DFT results

BaZn3Ga4 (P4/mmm), Ge substituting for Ga, 1 in 16 by r²SCAN => lattice constant a 4.455 Å, lattice constant c 8.146 Å, mean distance from the doped site to its 5 nearest neighbours 2.651 Å, change in volume per atom 0.053 %
Sn8Te5S3 (Cm) by rev-vdW-DF2 => mean electron mass 0.18 m_e
In5GaP5As (Pmm2), neutral indium monovacancy (site 3 of 5), 24-atom cell, from the pure elements by PBEsol (remark: doubtful) => defect formation energy 4.11 eV
ordered Sr1.5Ca0.5Zn (P4/mmm), neutral interstitial nitrogen atom, 24-atom cell, from the pure elements by HSE06 (remark: doubtful: it includes the strain energy of another functional's geometry) => defect formation energy -1.62 eV
(0 0 1)-oriented Zn2WO4 surface (C2/c), 4.3 Å film by WC (remark: doubtful: it includes the strain energy of another functional's geometry) => surface energy 0.95 J/m2
Sc8Hf2Zr (P-1), (110) surface, 8.6 Å film by HISS (remark: doubtful: it includes the strain energy of another functional's geometry) => surface energy 1.59 J/m2
MnPt3Cu (Cmcm), (010) surface, 9.2 Å film by PBEsol+DMFT (remark: not the ground state) => largest lasting moment of a d shell in the paramagnet 3.866 μB, largest instantaneous moment of a d shell 3.986 μB
Fe4CoSi (P4/mmm), (101) surface, 10.6 Å film by N12 (remark: doubtful: it includes the strain energy of another functional's geometry) => surface energy 2.78 J/m2
ordered Si0.25Ge0.75SSe (P1) by LDA => theoretical band gap 1.99 eV
Ba2BiTaO6 (R-3), In substituting for Bi, 1 in 4 by HISS => theoretical widest gap near the Fermi level 4.140 eV, theoretical gap between filled and empty levels 4.140 eV; vs observed: Ba2BiTaO6 (R-3): band gap 3.2 eV (film, 40 nm, optical absorption)
(1 0 0)-oriented BaNiRuGe2 surface (I-4m2), 6.1 Å film by r²SCAN (remark: doubtful) => work function 3.35 eV
(1 0 0)-oriented Zr2PdGe2 surface (P4/mbm), 13.2 Å film by LDA => density of states within about 0.2 eV of the Fermi level 0.663 states/eV per atom
Pb2SnSe2Te (P3m1), antimony replacing tin, 1 in 4 by r²SCAN => substitution energy 1.12 eV
(1 0 0)-oriented BaSc2As2 surface (I4/mmm), 4.4 Å film by PBEsol => surface energy 0.85 J/m2
MnAg7AuCu2 (Cm) by HSE06 => net moment 0.41 μB/atom
CdSiPAs (Cc), mercury replacing cadmium, 1 in 8 by HSE06 => theoretical widest gap near the Fermi level 1.824 eV, theoretical gap between filled and empty levels 1.824 eV
MgLa2Ni3Sb4 (P-4m2), neutral lanthanum monovacancy, 30-atom cell by PBEsol => density of states within about 0.4 eV of the Fermi level 0.426 states/eV per atom
Li2O (P42/mnm), (001) surface, 9.2 Å film by LDA (remark: doubtful: it includes the strain energy of another functional's geometry) => surface energy 1.33 J/m2
Ag2CdSiS4 (Pmn21), magnesium replacing silver, 1 in 8 by HSE06 (remark: doubtful: it includes the strain energy of another functional's geometry) => substitution energy -0.45 eV
AlGeP (P3m1), (11-20) surface, 3.9 Å film by PBEsol => electron affinity 4.23 eV
(0 1 0)-oriented K2VCl3F surface (Immm), 9.8 Å film by HSE06 (remark: not the ground state) => mean distance to the nearest neighbour 2.554 Å, distance between the film's outermost nuclei 8.018 Å, shortest distance between two atoms 2.080 Å
Ti3NbCo4 (P4/mmm) by r²SCAN => density of states within about 0.4 eV of the Fermi level 1.023 states/eV per atom
Cd5Zn2S7 (Cm), neutral cadmium monovacancy (site 3 of 5), 28-atom cell, from the pure elements by r²SCAN => defect formation energy 4.49 eV
ZrAl3 (C2/m) by LDA => density of states within about 0.4 eV of the Fermi level 0.262 states/eV per atom
(0 0 1)-oriented ScFe4Si2 surface (P42/mnm), 7.4 Å film by HISS (remark: doubtful) => work function 4.43 eV
(1 0 0)-oriented Hf2ZrC3 surface (I4/mmm), 9.8 Å film by HSE06 => density of states within about 0.2 eV of the Fermi level 0.178 states/eV per atom
(11-20)-oriented Be2Zr surface (P6/mmm), 9.5 Å film by LDA (remark: doubtful: it includes the strain energy of another functional's geometry) => surface energy 2.59 J/m2
(11-20)-oriented FrRhF6 surface (R-3), 12.0 Å film by PBEsol => net moment 0.25 μB/atom
NaLi2LaBi2 (C2/m), neutral lithium monovacancy, 24-atom cell, from the pure elements by HSE06 (remark: doubtful: it includes the strain energy of another functional's geometry) => defect formation energy 1.49 eV
Sc4Sn2S7N (Immm), far pair by PBEsol (remark: doubtful: the average over energy may be far from the value at the Fermi level itself, and can even change the other way) => density of states within about 0.4 eV of the Fermi level 0.260 states/eV per atom
Pd6Al5 (C2/m), cadmium replacing palladium (13-fold site), 1 in 18 by HSE06 (remark: doubtful: a label or description may not fit the structure that was computed) => density of states within about 0.4 eV of the Fermi level 0.306 states/eV per atom
Ti5In (Cmmm), (010) surface, 12.5 Å film by HSE06 => work function 3.91 eV